First-principles data

[r2SCAN] Th3Zn2Sn4 (I-42d): calculated band gap = 0.00 eV
[r2SCAN] lithium gold fluoride (Li₂AuF₅) (C2/m, monoclinic): volume = 14.5 Å³/atom
[PBE] thallium vanadium iodide (TlVI₃) (P6₃/mmc, hexagonal): density = 5.74 g/cm³, energy above competing phases = 54 meV/atom, cohesive energy = 2.78 eV/atom
[r2SCAN+U] double perovskite OsCrSr₂O₆ (R-3, rhombohedral): largest atomic moment = 2.28 μB, magnetisation = 0.00 T, lead of parallel spins over the best other order = -230 meV per magnetic atom [experiment: ordered moment 2.03 μB (for Cr, 2 K, neutron powder diffraction), saturation moment per atom 0.022 μB (polycrystal, 4.5 K, vibrating-sample magnetometry up to 35 T)]
[r2SCAN+U] Y4NiMn3O12 (P-1): largest atomic moment = 3.34 μB, magnetisation = 0.68 T, lead of parallel spins over the best other order = 9 meV per magnetic atom
[r2SCAN] EuCO₃ (R-3c, rhombohedral): magnetic moment = 1.40 μB/atom
[HSE06] ScZrTi2N5 (Cm): calculated least direct gap = 2.74 eV
[HSE06] MgZrF6 (P42/m): calculated least direct gap = 8.60 eV
[r2SCAN+rVV10] manganese rhodium germanide (Mn₂Rh₃Ge) (I4/mmm, tetragonal): formation energy = -0.58 eV/atom
[r2SCAN] HfCoAs2 (P-3m1): magnetic moment = 0.28 μB/atom
[PBE] Lu3CoAl3Si2 (P-62m): formation energy = -0.70 eV/atom
[HSE06] elpasolite Cs2NaScF6 (Fm-3m): calculated least direct gap = 9.43 eV, density = 4.21 g/cm³, energy above competing phases = -31 meV/atom